ScIn2AlO6 in R3 by PBEsol → elastic-constant Debye temperature T_D 539.6 K
monoclinic In2GeSiO7 in No. 8, +2.4% (001) biaxial strain by PBEsol → effective mass of electrons 0.28 m0
trigonal LaScO3 in No. 156 by rSCAN → calculated E_g^dir 4.161 eV; vs observed: LaScO3 (Pnma): band gap 6.0 eV (onset of optical conductivity)
orthorhombic CsBaBr3 in No. 62 by LDA → hole conductivity effective mass (directional harmonic mean) 1.519 m0